Simulation summary

crystal & space group & system & method & remark & result & observed \\
\hline
BaPt$_2$Ga$_2$ & I4/mmm & - & SevenNet-0 (machine-learned potential) & - & elastic constant C$_{44}$ 25.40 GPa; Poisson's ratio from the Hill-averaged bulk and shear moduli 0.405; longitudinal wave velocity of the polycrystalline aggregate 3.325 km s⁻¹; shear sound speed (polycrystalline) 1.327 km s⁻¹; Debye temperature Θ$_D$ from the average sound velocity 160.8 K & - \\
Ti$_2$SiN & R$\bar{3}$m & - & DFT-LDA & - & density of states N(E) averaged over approximately E$_F$ ± 0.2 eV 0.625 states/eV per atom; average Fermi velocity 4.247 10⁵ m/s & - \\
Sr$_2$CaSbBr$_2$Cl & P4/mmm & - & HSE & - & computed energy gap 2.2 eV & - \\
RbScZnBrCl$_5$ & P1 & - & SevenNet-l3i5+D3(BJ) (machine-learned potential) & - & shear sound speed (polycrystalline) 1.516 km s⁻¹; Debye temperature Θ$_D$ from the average sound velocity 164.8 K & - \\
InGa2P3 & I-4m2 & +3% biaxial strain in the (001) plane & r²SCAN & - & mean atomic volume 23 Å³/atom & - \\
2H-CrS$_2$ & P6$_3$/mmc & - & rVV10 & - & mean atomic volume 17 Å³/atom & - \\
MnP-type WP & Pnma & +2% uniaxial strain along [100], other dimensions held & r²SCAN & - & bulk resistivity at room temperature 44 μΩ cm & unstrained WP (orthorhombic MnP-type (B31), Pnma): resistivity 40 μΩ cm (single crystal, 295 K, four-probe resistivity) \\
GeHf3O8 & P2/m & - & GGA-PBEsol & - & compression modulus 228 GPa & - \\
ZrAgIn & P6$_3$/mmc & - & SevenNet-l3i5 (machine-learned potential) & - & shear modulus (VRH average) 28.62 GPa; Hill Young's modulus E$_H$ 78.62 GPa; Poisson's ratio from the Hill-averaged bulk and shear moduli 0.374; longitudinal wave velocity of the polycrystalline aggregate 4.114 km s⁻¹; shear sound speed (polycrystalline) 1.848 km s⁻¹; Debye temperature Θ$_D$ from the average sound velocity 225.9 K & - \\
BeIn2SiN4 & I-42m & - & r²SCAN & - & direction-averaged hole mass m$_h$ (harmonic mean) 0.441 m_e & - \\
PdAl$_4$Si & R$\bar{3}$m & - & OFR2 & - & enthalpy of formation -0.3 eV per atom & - \\
W$_2$IrNi & Pmmm & - & HSE & - & density of states N(E) averaged over approximately E$_F$ ± 0.4 eV 0.446 states/eV per atom; highest zone-center phonon frequency of the computed cell 247.7 cm⁻¹ & - \\
SrMg7O8 & P3m1 & - & r²SCAN+D3(BJ) & without LO-TO splitting & highest Γ-point phonon frequency 609 cm⁻¹ & - \\
RbLaIn$_2$Cl$_6$ & R3 & - & HSE & - & wavenumber of the lowest-lying optical phonon at the Brillouin zone centre (negative if imaginary) 36.21 cm⁻¹ & - \\
Nb8Ag & I4/mmm & +0.5% biaxial strain in the (001) plane & GGA-PBEsol & - & wavenumber of the lowest-lying optical phonon at the Brillouin zone centre (negative if imaginary) 102.9 cm⁻¹ & - \\
ordered ZrS$_{0.75}$Se$_{0.25}$Te & P3m1 & - & BEEF-vdW & - & enthalpy of formation -1.2 eV per atom & - \\
Sc4NO3 & Pm-3m & - & GGA-PBEsol & - & enthalpy of formation -2.9 eV per atom & - \\
HgMn$_3$SeTe$_3$ & P3m1 & - & HSE & not the ground state & mean atomic volume 32 Å³/atom & - \\
ordered Mg$_{0.5}$Zn$_{0.5}$Se & Pmn2$_1$ & - & r²SCAN & - & direction-averaged hole mass m$_h$ (harmonic mean) 0.525 m_e; highest zone-center phonon frequency of the computed cell 314.8 cm⁻¹; mixing energy relative to MgSe and ZnSe in the P42/mnm structure 13.34 meV atom⁻¹ & - \\
ZnCdAl$_2$Cl$_8$ & #1 & - & SevenNet-l3i5+D3(BJ) (machine-learned potential) & - & mean atomic volume 27 Å³/atom & - \\
NbCuAg & P6$_3$/mmc & - & MACE-MPA-0 (machine-learned potential) & - & shear sound speed (polycrystalline) 2.292 km s⁻¹; Debye temperature Θ$_D$ from the average sound velocity 307.5 K & - \\
ordered Cd$_{0.6}$Zn$_{0.4}$Se$_{0.4}$S$_{0.4}$Te$_{0.2}$ & Imm2 & - & GGA-PBEsol & - & compression modulus 56 GPa & - \\
AgHg$_2$BSe$_4$ & I$\bar{4}$ & - & GGA-PBEsol & - & mean atomic volume 23 Å³/atom & - \\
ordered In$_{0.25}$Ga$_{0.5}$Al$_{0.25}$Sb & P3m1 & - & GGA-PBEsol & - & elastic constant C$_{44}$ 21.03 GPa; Poisson's ratio from the Hill-averaged bulk and shear moduli 0.276; H$_V$ (empirical estimate) 3.845 GPa; longitudinal wave velocity of the polycrystalline aggregate 3.945 km s⁻¹; shear sound speed (polycrystalline) 2.195 km s⁻¹; Debye temperature Θ$_D$ from the average sound velocity 233.8 K & - \\
Cs4BeAs2 & R-3m & - & HSE & - & average electron effective mass 0.30 m_e & - \\
Hg$_2$BC$_2$ & I4/mmm & - & DFT-LDA & - & density of states N(E) averaged over approximately E$_F$ ± 0.2 eV 0.245 states/eV per atom & - \\
Ti$_4$GaC$_2$P & P$\bar{6}$m2 & - & r²SCAN & - & mean atomic volume 13 Å³/atom & - \\
Ni$_2$CuIn & P4/mmm & - & PET-OMAD-S (machine-learned potential) & - & mean atomic volume 13 Å³/atom & - \\
Nb$_4$Ru$_3$Al & P4/mmm & - & HSE & - & enthalpy of formation -0.3 eV per atom & - \\
SnPbS$_2$ & R$\bar{3}$m & - & N12 & - & mean atomic volume 25 Å³/atom & - \\
GaAlN2 & P4/mmm & +3% uniaxial strain along [100] & r²SCAN & - & average κ$_L$ at 300 K 19.31 W m⁻¹ K⁻¹; in-plane (⊥ c) lattice thermal conductivity at 300 K 19.26 W m⁻¹ K⁻¹; lattice thermal conductivity κ$_L$ along c at 300 K 19.40 W m⁻¹ K⁻¹; average lattice thermal conductivity of the isotopically pure crystal at 300 K 19.42 W m⁻¹ K⁻¹ & - \\
In4AlPAs4 & R3m & -3% uniaxial strain along [11-20], other dimensions held & PET-OMat-S (machine-learned potential) & - & wavenumber of the lowest-lying optical phonon at the Brillouin zone centre (negative if imaginary) 32.43 cm⁻¹ & - \\